* TiCl$_4$ (titanium(IV) chloride) (P2$_1$/c): DFT-PBE (remark: it relaxed far from the starting structure) V/N 41.8 Å³/atom; vs experiment: volume 29.62 Å³/atom (150 K, diffraction)
* beryllonite (sodium beryllium phosphate): DFT-PBE V/N 11.1 Å³/atom; vs experiment: volume 10.74 Å³/atom (diffraction)
* N8 Si5 Sr2 (Pmn2$_1$): vdW-DF-cx V/N 12.2 Å³/atom
* Pd2TiIn (Fm-3m): optB88-vdW V/N 16.7 Å³/atom
* cubic double perovskite barium zinc tungstate: r2SCAN+D3 V/N 13.3 Å³/atom; vs experiment: volume 13.37 Å³/atom (diffraction)
* Ag1 Br6 Cs2 Tl1 (Fm$\bar{3}$m): vdW-DF-cx V/N 33.8 Å³/atom
* LaPt (Cmcm): rVV10 V/N 26.3 Å³/atom
* Sn2Ta2O7 (Fd-3m): r2SCAN+D4 V/N 13.6 Å³/atom; vs experiment: volume 13.08 Å³/atom (diffraction)
* tetragonal TmNi₂B₂C (#139): DFT-PBE V/N 10.7 Å³/atom
* As1 Cl1 Hg3 S4 (P6$_3$mc): BEEF-vdW V/N 27.7 Å³/atom
* BaZnF$_4$ (barium zinc fluoride) (Cmc2$_1$): PBE0 V/N 15.2 Å³/atom; vs experiment: volume 14.79 Å³/atom (10 K, diffraction)
* ErFeO$_3$ orthoferrite: r2SCAN+D3 V/N 10.9 Å³/atom; vs experiment: volume 11.15 Å³/atom (diffraction)